HSE gives zircon-type ScAsO4 (space group I4_1/amd) a mean atomic volume of 12 Å³/atom.
GGA-PBEsol predicts that K3SbSe3 (space group R3m) has a second-order elastic constant C13 of 13.33 GPa, a second-order elastic constant C33 of 37.23 GPa, a second-order elastic constant C44 of 8.21 GPa, a Poisson's ratio from the Hill-averaged bulk and shear moduli of 0.300, a polycrystalline longitudinal sound velocity of 2.613 km s⁻¹ and an isotropic aggregate VS of 1.397 km s⁻¹.
r²SCAN gives Au6Sn2Bi3Sb (space group Amm2) a density of electronic states g(E) within roughly 0.4 eV on either side of the Fermi level of 0.432 states/eV per atom, a frequency of the highest optical mode at Γ in the computed cell of 132.5 cm⁻¹ and a mixing energy relative to Au3SnSb2 and Au3SnBi2 in the I4/mmm structure of 2.384 meV/atom.
PET-MAD-S 1.6 (machine-learned potential) predicts that ordered CaZnS1.25Se0.75 (space group P3m1) (remark: without LO-TO splitting) has a maximum zone-center phonon frequency (no LO-TO splitting) of 362 cm⁻¹.
PBEsol+DMFT gives VAgZn2 (space group P4/mmm) a largest long-lived d-shell local moment in the paramagnetic state of 0.730 Bohr magnetons, an instantaneous d-shell moment (maximum over sites) of 2.114 Bohr magnetons and a mass enhancement m*/m of 1.590.
rigid-ion Morse (force field) gives SrAl4O7 (space group C2/c) ([010] axis strained uniaxially by +1%) a mean atomic volume of 13 Å³/atom. As measured, unstrained SrAl4O7 (C2/c) has a volume of 13.03 Å³/atom (diffraction).
HSE06+D3(BJ) gives La3YO4Br2I2 (space group I4mm) an E_form of -3.2 eV per atom.
r²SCAN predicts that CdZn3SSe3 (space group Cm) has a theoretical energy band gap of 1.6 eV.
HISS predicts that MgPb3Sn2Te6 (space group C2/m) has a theoretical lowest direct bandgap of 1.015 eV.
GGA-PBEsol gives LiScPtSi (space group F-43m) an E_form of -1.0 eV per atom.
WC gives NbP (space group R3m) (on the lattice of ZrP) a density of electronic states g(E) within roughly 0.2 eV on either side of the Fermi level of 0.990 states/eV per atom and a Fermi velocity averaged over the Fermi surface of 3.357 10⁵ m/s.
GGA-PBEsol predicts that RbCl (space group P6_3/mmc) has a mean atomic volume of 35 Å³/atom. Measurements on RbCl (Fm-3m) find a volume of 35.63 Å³/atom (diffraction).
r2SCAN+D3(BJ)-ATM gives CsNa2YCl6 (space group R3) a total (electronic + ionic) dielectric constant of 6.
SOGGA gives FeRh4 (space group I4/m) (remark: not the ground state) a density of electronic states g(E) within roughly 0.4 eV on either side of the Fermi level of 1.251 states/eV per atom, a spin polarization near EF of 6.03 % and a highest spin moment of any atom of 2.706 Bohr magnetons.
TPSS predicts that Rh2CdGa3 (space group Fmmm) has a density of electronic states g(E) within roughly 0.2 eV on either side of the Fermi level of 0.465 states/eV per atom.
PET-OMAD-S (machine-learned potential) predicts that Rb2SrCd2S4 (space group C2/m) has a mean atomic volume of 28 Å³/atom.